Compound  Symmetry  experimental value  Theory  Cell volume per atom [Å3/atom]
LiVSi₂O₆  C2/c  volume = 10.33 Å³/atom (293 K, diffraction)  DFT-PBE  10.7
Li₃In₂I₅  C2/m  -  r2SCAN+rVV10  33.0